Computed values

PBE predicts that a sheet of chromium(III) chloride has an electron affinity (EA) of 4.97 eV.

LDA predicts that MnFe2 (space group Cmmm) (+0.5% biaxial strain in the (001) plane) has a magnetization M of 1.66 μB per atom.

revTPSS predicts that hexagonal HfMoS₄ (space group P6̄m2, #187) (remark: doubtful: it includes the strain energy of another functional's geometry) has an E_f of -1.06 eV/atom.

PBE gives Ge3Si3N8 (space group C2) (+2.4% uniaxial strain along [100]) a unit-cell parameter a of 9.657 angstrom, a unit-cell parameter b of 6.601 angstrom, a cell parameter along the c axis of 6.703 angstrom, a mass density of 4.558 g cm⁻³, an avg. NN distance rNN of 1.778 angstrom and a min. Ge–1NN distance of 1.849 angstrom.

r2SCAN predicts that monoclinic ordered NbAs₀.₅P₀.₅ (space group Pc, #7) (-1% [100] uniaxial strain) has a strain-induced change in total energy of 1.978 meV per atom and a uniaxial stress (+ tensile, − compressive) of -3.675 GPa.

PBE gives hcp scandium (space group P6₃/mmc, #194) (pressure: 1.5 GPa) a volumetric strain of -2.612 %.

r2SCAN predicts that cubic Cd₃In (space group Pm3̄m, #221) (lattice parameters set to Ag₃In values) has a density of states within about 0.2 eV of the Fermi energy of 0.276 states/eV per atom, an average vF of 14.77 10⁵ m/s, a Hill-averaged shear modulus GH of 21.26 GPa, a polycrystalline Young's modulus (Hill) of 60.82 GPa, a C11 of 206.6 GPa and a C12 of 114.5 GPa.

PBE gives tetragonal BaTiGe (space group P4/nmm, #129) (under biaxial strain of +0.8% in the (001) plane) a V/N of 32.6 Å³/atom.

PBE predicts that monoclinic LuScSi₂O₇ (space group C2, #5) (+1.6% biaxial strain parallel to (010), zero out-of-plane strain) has a strain-induced change in total energy of 6.932 meV per atom and a ⟨σ∥⟩ (tension positive) of 5.468 GPa.

PBEsol predicts that fcc titanium has a V/N of 16.8 Å³/atom. In experiments on Ti (P63/mmc), the volume is 17.66 Å³/atom (diffraction).

PBEsol gives tetragonal Au₂ZnGeS₄ (space group I4̄2m, #121) (lattice parameters set to Au₂ZnSnS₄ values) an avg. NN distance rNN of 2.373 angstrom and a mean distance d_avg of the 4 nearest atoms from the Ge site of 2.313 angstrom.

r2SCAN predicts that a sheet of WPI (biaxial strain ε∥ = +1.5%) (remark: doubtful) has a density of states within about 0.2 eV of the Fermi energy of 0.422 states/eV per atom.